Calculated properties

BaC2Fe2 [#139], +3% equibiaxial strain in (001) / PBEsol / calculated band gap 0.0 eV
B11 TiAu [P4/nmm], +3.38% shear strain between [110] and [001] / PBEsol / calculated band gap 0.0 eV
Mo5Ta3 [#69], lattice parameters set to W3Mo5 values / HSEsol / calculated band gap 0.0 eV
ZnZrF6 [R-3] / r2SCAN+D3(BJ) / calculated band gap 6.5 eV
AsB4PSb2 [#121], +1.5% equibiaxial strain in (001) / HSE12 / calculated band gap 1.4 eV
Al5AsGaP5 [#8], under 1 GPa / HSE06 / calculated band gap 2.1 eV
CuPS3 [#136], uniaxial [001] strain of +3.6%, laterally clamped / DD-r2SCANH / calculated band gap 2.4 eV; vs experimental value: unstrained CuPS3 (P42/mnm): band gap 2.2 eV (298 K, UV-vis diffuse reflectance)
Cd2MgS2Te [#156], under 1.5 GPa / HISS / calculated band gap 1.4 eV
ordered TlCl0.4Br0.6 [#12] / HSE06 / calculated band gap 2.9 eV
Os2SnTi [#225], lattice parameters set to TiOs2Ge values / HISS (remark: doubtful) / calculated band gap 0.8 eV
BaNNbO2 [#99] / TPSSh / calculated band gap 2.4 eV; vs experimental value: BaNNbO2 (alloy, Pm-3m): band gap 1.79 eV (diffuse reflectance)
rock-salt magnesium selenide [#225], uniaxial [111] strain of -3%, laterally clamped / RS-DDH / calculated band gap 2.6 eV; vs experimental value: unstrained MgSe (zincblende, F-43m): band gap 4.0 eV